At the HSE06 hybrid DFT level, VZnTeO$_{6}$ (C2/c, no. 15) shows a calculated E$_{g}$ (direct) of 2.90 eV and a calculated E$_{gap}$ with SO coupling of 2.75 eV.

At the HSE06 hybrid DFT level, ScGdCl$_{6}$ (C2, no. 5) shows a calculated E$_{g}$ (direct) of 5.32 eV.

At the r2SCAN meta-GGA level, SnCuLaS$_{3}$ (P2$_{1}$/m, no. 11) shows a calculated E$_{g}$ (direct) of 1.87 eV and a calculated E$_{gap}$ with SO coupling of 1.67 eV.

At the HSE06 hybrid DFT level, RhMnLi$_{3}$O$_{6}$ (C2, no. 5) shows a calculated E$_{g}$ (direct) of 1.49 eV.

According to HSE06 hybrid DFT, ScH$_{2}$Br (R$\bar{3}$m, no. 166) has a calculated E$_{g}$ (direct) of 1.10 eV and a calculated E$_{gap}$ with SO coupling of 0.88 eV.

According to HSE06 hybrid DFT, Sr3Ca4Sn4 (Immm) has a calculated E$_{g}$ (direct) of 0.31 eV, a calculated E$_{gap}$ with SO coupling of 0.28 eV and a calculated SOC-corrected minimum direct gap of 0.28 eV.

At the r2SCAN+U+rVV10 level, TlMgFeCl5 (C2/c) shows a calculated E$_{g}$ (direct) of 2.95 eV and a calculated E$_{gap}$ with SO coupling of 2.94 eV.

According to GW (G₀W₀@r2SCAN), MgZn3O4 (Pmn21) has a calculated E$_{g}$ (direct) of 3.83 eV, a quasiparticle renormalization factor Z at the VBM of 0.76, a QP renormalization factor Z$_{CBM}$ of 0.83, a calculated E$_{gap}$ with SO coupling of 3.82 eV and a calculated SOC-corrected minimum direct gap of 3.82 eV. Measurements on MgZn3O4 (alloy, P63mc) find a band gap of 3.83 eV (film, optical absorption).

At the HSE06 hybrid DFT level, In$_{2}$ErLiCl$_{6}$ (P2$_{1}$/c, no. 14) (remark: 4f levels left out) shows a calculated E$_{g}$ (direct) of 4.34 eV.

At the HSE06 hybrid DFT level, PdZnMgF$_{6}$ (P$\bar{3}$1c, no. 163) shows a calculated E$_{g}$ (direct) of 4.31 eV.

According to HSE06 hybrid DFT, CdI2-type MnI$_{2}$ has a calculated E$_{g}$ (direct) of 3.52 eV and a calculated E$_{gap}$ with SO coupling of 2.95 eV. In the lab, MnI2 (P-3m1) shows a band gap of 4.4 eV (film, 1 layer, scanning tunnelling microscopy and spectroscopy).

According to HSE06 hybrid DFT, CrTh3N6 (Cmc21) has a calculated E$_{g}$ (direct) of 2.65 eV, a calculated E$_{gap}$ with SO coupling of 2.51 eV and a calculated SOC-corrected minimum direct gap of 2.59 eV.

According to HSE06 hybrid DFT, Ca2Mg5Si8O22F2 (C2/m) has a calculated E$_{g}$ (direct) of 7.06 eV and a calculated E$_{gap}$ with SO coupling of 7.06 eV.

According to HSE06 hybrid DFT, NpAc$_{2}$Cs$_{2}$S$_{6}$ (C2/m, no. 12) has a calculated E$_{g}$ (direct) of 2.82 eV.

At the HSE06 hybrid DFT level, KLiPaS3 (Cmcm) shows a calculated E$_{g}$ (direct) of 2.41 eV.

According to HSE06 hybrid DFT, SrBaAsI (R3m, no. 160) has a calculated E$_{g}$ (direct) of 2.03 eV, a calculated E$_{gap}$ with SO coupling of 1.88 eV and a calculated SOC-corrected minimum direct gap of 1.99 eV.

At the HSE06 hybrid DFT level, BiInPd$_{2}$Ti$_{2}$ (I$\bar{4}$2d, no. 122) shows a calculated E$_{g}$ (direct) of 0.65 eV, a calculated E$_{gap}$ with SO coupling of 0.62 eV and a calculated SOC-corrected minimum direct gap of 0.62 eV.

According to HSE06 hybrid DFT, Pa$_{4}$Li$_{3}$RbO$_{12}$ (Im$\bar{3}$, no. 204) has a calculated E$_{g}$ (direct) of 5.11 eV, a calculated E$_{gap}$ with SO coupling of 4.52 eV and a calculated SOC-corrected minimum direct gap of 4.60 eV.

According to HSE06 hybrid DFT, C$_{6}$H$_{2}$ClLi$_{2}$N$_{9}$ (P1, no. 1) has a calculated E$_{g}$ (direct) of 3.85 eV and a calculated E$_{gap}$ with SO coupling of 3.83 eV.

According to HSE06 hybrid DFT, CeNa$_{2}$Cl$_{5}$ (Cmcm, no. 63) has a calculated E$_{g}$ (direct) of 4.74 eV.

According to HSE06 hybrid DFT, AmCs$_{4}$O$_{4}$ (C2/m, no. 12) has a calculated E$_{g}$ (direct) of 1.85 eV.

At the r2SCAN+U level, Mo$_{6}$Fe$_{4}$Ca$_{3}$O$_{24}$ (P$\bar{1}$, no. 2) shows a calculated E$_{g}$ (direct) of 1.38 eV.

According to HSE06 hybrid DFT, FeMg$_{5}$O$_{6}$ (C2/m, no. 12) has a calculated E$_{g}$ (direct) of 3.68 eV.

At the r2SCAN meta-GGA level, TcAg$_{2}$F$_{6}$ (P4$_{2}$/mnm, no. 136) shows a calculated E$_{g}$ (direct) of 2.55 eV.

According to HSE06 hybrid DFT, FeCaBaN$_{2}$ (C2/m, no. 12) has a calculated E$_{g}$ (direct) of 1.73 eV.

At the HSE06 hybrid DFT level, Fe$_{2}$Zn$_{2}$OTe$_{3}$ (P$\bar{4}$m2, no. 115) shows a calculated E$_{g}$ (direct) of 1.61 eV.

At the HSE06 hybrid DFT level, C$_{14}$H$_{14}$N$_{8}$S$_{4}$ (P2$_{1}$/c, no. 14) shows a calculated E$_{g}$ (direct) of 2.95 eV and a calculated E$_{gap}$ with SO coupling of 2.95 eV.

At the HSE06 hybrid DFT level, K3Sb4O10(BO3) (P-1) shows a calculated E$_{g}$ (direct) of 4.07 eV, a calculated E$_{gap}$ with SO coupling of 3.97 eV and a calculated SOC-corrected minimum direct gap of 4.08 eV.

At the HSE06 hybrid DFT level, NaTeO$_{2}$Br (P2$_{1}$/m, no. 11) shows a calculated E$_{g}$ (direct) of 3.82 eV, a calculated E$_{gap}$ with SO coupling of 3.22 eV and a calculated SOC-corrected minimum direct gap of 3.71 eV.

At the r2SCAN meta-GGA level, NaMg3Al6Si6O18(BO3)3(OH)4 (R3m) shows a calculated E$_{g}$ (direct) of 5.82 eV.

According to HSE06 hybrid DFT, Na2AcTcN4 (Pmn21) has a calculated E$_{g}$ (direct) of 3.06 eV, a calculated E$_{gap}$ with SO coupling of 2.99 eV and a calculated SOC-corrected minimum direct gap of 3.02 eV.

According to HSE06 hybrid DFT, Cr$_{3}$InZn$_{2}$S$_{8}$ (R$\bar{3}$m, no. 166) has a calculated E$_{g}$ (direct) of 2.49 eV.